Calculated properties

ordered Ga$_{0.5}$Al$_{0.5}$Sb [P3m1, #156] | DFT-PBE | C33 100.4 GPa | C44 22.48 GPa | polycrystalline Poisson's ratio ν (Hill average) 0.245 | empirically estimated Vickers hardness 4.236 GPa | polycrystalline longitudinal elastic wave velocity v$_{l}$ 4.231 km s⁻¹ | polycrystalline transverse sound velocity 2.457 km s⁻¹; vs experiment: Ga0.5Al0.5Sb (alloy, F-43m): Knoop hardness = 335 kgf/mm² (polycrystal)
MgPbO3 [R3c] | r²SCAN+rVV10 | C33 200.8 GPa | C44 75.20 GPa | polycrystalline Poisson's ratio ν (Hill average) 0.272 | polycrystalline longitudinal elastic wave velocity v$_{l}$ 5.520 km s⁻¹ | polycrystalline transverse sound velocity 3.089 km s⁻¹ | elastic-constant Debye temperature T$_{D}$ 447.9 K
R8 Ge | DFT-PBEsol | C33 106.0 GPa | C44 45.32 GPa | polycrystalline Poisson's ratio ν (Hill average) 0.222 | empirically estimated Vickers hardness 6.619 GPa | polycrystalline longitudinal elastic wave velocity v$_{l}$ 4.567 km s⁻¹ | polycrystalline transverse sound velocity 2.730 km s⁻¹; vs experiment: Ge (Fd-3m): Vickers hardness = 7.5 GPa (single crystal, 300 K), longitudinal speed of sound = 5400 m/s, transverse speed of sound = 3.26 km/s; Ge (diamond, Fd-3m): Poisson's ratio = 0.27 (300 K)
trigonal Se [P3$_{2}$21, #154] | DFT (LDA) | C33 116.9 GPa | C44 49.24 GPa; vs experiment: C33 = 74.1 GPa, C44 = 14.8 GPa (trigonal, single crystal, 298 K)
ordered Ge$_{0.5}$Si$_{0.5}$C [P-6m2, #187] | r²SCAN+rVV10 | C33 26.02 GPa | C44 7.50 GPa | polycrystalline Poisson's ratio ν (Hill average) 0.245
MoCo$_{2}$ [P6$_{3}$/mmc, #194] | DFT-PBEsol | C33 528.1 GPa | C44 105.3 GPa | polycrystalline Poisson's ratio ν (Hill average) 0.301 | polycrystalline longitudinal elastic wave velocity v$_{l}$ 6.849 km s⁻¹ | polycrystalline transverse sound velocity 3.655 km s⁻¹ | elastic-constant Debye temperature T$_{D}$ 538.0 K
Ba2ZrTaO6 [P4/mmm] | DFT-PBEsol | C33 351.0 GPa | C44 81.59 GPa | polycrystalline Poisson's ratio ν (Hill average) 0.263 | polycrystalline longitudinal elastic wave velocity v$_{l}$ 6.407 km s⁻¹ | polycrystalline transverse sound velocity 3.635 km s⁻¹ | elastic-constant Debye temperature T$_{D}$ 498.1 K
Hf$_{3}$BC$_{2}$ [I4/mmm, #139] | DFT-PBE | C33 466.7 GPa | C44 131.0 GPa
Cd2HgS2Se [P3m1] | DFT-r2SCAN | C33 88.53 GPa | C44 13.42 GPa | polycrystalline Poisson's ratio ν (Hill average) 0.374 | polycrystalline longitudinal elastic wave velocity v$_{l}$ 3.637 km s⁻¹ | polycrystalline transverse sound velocity 1.630 km s⁻¹ | elastic-constant Debye temperature T$_{D}$ 182.9 K
ordered In$_{0.5}$Al$_{0.5}$N [P4/mmm, #123] | DFT-r2SCAN | C33 347.9 GPa | C44 190.6 GPa
wurtzite AlN, at a pressure of 10 GPa | LAK | C33 422.9 GPa | C44 130.3 GPa; vs experiment: AlN (P63mc) at ambient pressure: C33 = 388.5 GPa (single crystal, 300 K); AlN (wurtzite, P63mc) at ambient pressure: C44 = 125 GPa (298 K)
defect chalcopyrite ZnGa2Se4 [I-4] | DFT-PBE | C33 59.96 GPa | C44 31.92 GPa | polycrystalline Poisson's ratio ν (Hill average) 0.236 | polycrystalline longitudinal elastic wave velocity v$_{l}$ 3.724 km s⁻¹ | polycrystalline transverse sound velocity 2.189 km s⁻¹ | elastic-constant Debye temperature T$_{D}$ 246.8 K